* 3R-silver indium oxide: MACE-MPA-0 (machine-learned potential) volume 15.6 Å³/atom; vs experiment: volume = 14.63 Å³/atom (diffraction)
* WMoO6 in Pm: rev-vdW-DF2 volume 12.7 Å³/atom
* Zr4Co4BiSb3 in P-43m, #215: PET-OMat-S (machine-learned potential) volume 19.2 Å³/atom
* CoNiAl2 in P21, #4: GGA-PBEsol volume 11.9 Å³/atom